{"formula": "FeNiAs4", "sg": "P2/m, No. 10", "xc": "r²SCAN", "FM stabilisation energy with both spin configurations on a common structure [meV per magnetic atom]": -7.8, "change in ferromagnetic stabilization energy per 1% increase in volume [meV per magnetic atom]": -0.06, "ratio of local moment magnitudes in the ferromagnetic state to those in the antiferromagnetic state": 1.01, "relative volume excess of the ferromagnetic state over the antiparallel spin state [%]": -0.01}
{"formula": "Sr2TaMoO6", "sg": "Fm-3m, No. 225", "xc": "r2SCAN+U", "total magnetic moment per atom [μB/atom]": 0.00}
{"formula": "LuCoIn5", "sg": "P4/mmm, No. 123", "xc": "r²SCAN", "bulk modulus B [GPa]": 79}
{"formula": "CuTiF6", "sg": "P-1", "xc": "HSE06", "calculated lowest direct bandgap [eV]": 4.59}
{"formula": "norbergite-type Fe3BO6", "xc": "r2SCAN+U", "mean atomic volume [Å³/atom]": 9.6, "expt.": "volume 9.57 Å³/atom (diffraction)"}
{"formula": "Gd6MgCoCu", "sg": "Immm", "xc": "r²SCAN", "enthalpy of formation [eV per atom]": -0.06}
{"formula": "RbZn2Sb2", "sg": "I4/mmm, No. 139", "xc": "PBEsol", "logarithmic average phonon frequency ω_log [meV]": 5.6, "product λ⟨ω²⟩ of EPC constant and mean square phonon frequency [meV²]": 34}
{"formula": "NbSe2F2", "sg": "C2/m, No. 12", "xc": "vdW-DF-cx", "enthalpy of formation [eV per atom]": -1.73}